Computed values

With r²SCAN, we obtain for Ta₅Ti [No. 11] a shear modulus G of 56 GPa and a tensile modulus of 153 GPa.

With r2SCAN+rVV10, we obtain for the (331) surface of CsNbN2 [Fd-3m] an E_surf of 1.5 J/m2.

Calculations on LaAu2Ga2 [P4/nmm] with r²SCAN yield a volume per atom of 21 Å3/atom.

Calculations on HfSe₂S [No. 11] with HSE06 yield a magnetization M of 0.0 μB per atom.

With r²SCAN, we obtain for PrRbO₂ [No. 166] a volume per atom of 19 Å3/atom.

With r²SCAN, we obtain for In₇SbAs₈S₃₂ [No. 82] a high-frequency dielectric constant ε∞ (r2SCAN) of 5.54.

Calculations on InNaGe₂O₆ pyroxene (100) with r²SCAN (remark: perhaps lowered by a distortion) yield an E_surf of 1.1 J/m2.

With r²SCAN, we obtain for Ra2As2O7 [P-1] a self-trapped hole level depth of 2.31 eV and an energy gain upon hole self-trapping of 1.034 eV.

With r2SCAN+U, we obtain for orthorhombic SnCaO₃ a volume per atom of 12 Å3/atom. In experiments on SnCaO3 (Pnma), the volume is 12.42 Å³/atom (diffraction).

Calculations on Ti4Cr2Ge5 [Ibam] with PBEsol yield a volume per atom of 14 Å3/atom.

With r2SCAN+rVV10, we obtain for PbTe₂ (213) [No. 140] a work function Φ of 4.9 eV.

Calculations on NdCrB4 [Pbam] with r2SCAN+rVV10 yield a formation energy per atom of -0.6 eV per atom.

With r²SCAN, we obtain for La3Mg2Pd3In [Amm2] a bulk modulus B of 68 GPa.

Calculations on HgSc₃O [No. 221] with r2SCAN+rVV10 yield a ρ of 6.94 g/cm^3, an energy above the lowest-energy combination of other phases of -93 meV per atom, a crystal binding energy relative to isolated atoms of 4.92 eV per atom and a DOS at EF of 0.43 per eV per atom.

Calculations on AlCd₂AgTe₄ [No. 121] with HSE06+D3 yield a magnetization M of 0.0 μB per atom.

Calculations on MnCaC [No. 129] with r2SCAN+rVV10 yield a bulk modulus B of 72 GPa.

With RPBE, we obtain for TaHfB₄ (101̄2) [No. 191] a DFT-RPBE adsorption energy E_ads of H of -0.58 eV.

Calculations on NiFe₂B [No. 82] with r²SCAN yield a ρ of 7.79 g/cm^3, an energy above the lowest-energy combination of other phases of 61 meV per atom, a crystal binding energy relative to isolated atoms of 5.20 eV per atom and a DOS at EF of 0.60 per eV per atom.

Calculations on Ni₁₂Er₂Ge₇ [No. 174] with r²SCAN (remark: 4f moments left out) yield a magnetization M of 0.0 μB per atom.

With HSE06, we obtain for LiNbO3-type ScFeO₃ a magnetization M of 0.0 μB per atom.

With the study of a defect (r2SCAN, along one configuration coordinate), we obtain for C replacing N (CN) in α-Ge₃N₄ a Huang–Rhys parameter S of the defect center of 12.1 and a RT width of the acceptor PL band of 0.537 eV.

With r²SCAN, we obtain for TiRh3 [Pm-3m] a current spin polarisation (positive for majority spin) of 0.00 %, a minimum plasma frequency over all directions of 6.09 eV, a maximum plasma frequency over all directions of 6.09 eV, a bulk resistivity times mean free path, ρ0λ of 7.1 10⁻¹⁶ Ω m², a ρ0λ along the optimal transport axis of 7.1 10⁻¹⁶ Ω m² and a resistivity–mean free path product along the least favorable axis of 7.1 10⁻¹⁶ Ω m².

Calculations on the (10-10) surface of Nb3S4 [P63/m] with r²SCAN yield a ΔE_H* (r2SCAN) of -1.06 eV.

Calculations on SnRbTe₃ (010) [No. 2] with r2SCAN+rVV10 yield a VBM depth below vacuum of 4.6 eV.

With r²SCAN, we obtain for Ga₂CoHf₆ [No. 189] (remark: the magnetic order is undecided) a magnetization M of 0.0 μB per atom.

Calculations on In₂Ti₂N [No. 166] with PBEsol yield a ρ of 6.98 g/cm^3, an energy above the lowest-energy combination of other phases of 43 meV per atom and a DOS at EF of 0.57 per eV per atom.

With r²SCAN, we obtain for Ag at an interstitial site (Agᵢ) in orthorhombic SnMgN₂ a volume change on inserting one Ag atom of 22.3 Å3 and a change in total magnetization of the cell upon insertion of one Ag atom of 0.00 Bohr magnetons.

With r2SCAN with independent particles and HSE06's gap, where absorption reaches 1 per μm, we obtain for yttrium scandium gallium garnet (Ga₃Sc₂Y₃O₁₂) (gap: HSE06, wavelength: 589, thickness: 500) a threshold energy hν for an absorption coefficient of 1 per micron of 5.54 eV.

Calculations on Sn3Se4 [Pbam] with r²SCAN yield a formation energy per atom of -0.4 eV per atom.

Calculations on Sc₃S₂ [No. 166] with r2SCAN+rVV10 yield a bulk modulus B of 90 GPa.

Calculations on ZnSr₂N₂ [No. 139] with HSE06 yield a calculated lowest direct bandgap of 1.67 eV.

With r2SCAN+rVV10, we obtain for In₂Hg₂S (101̄4) [No. 166] an E_surf of 0.6 J/m2.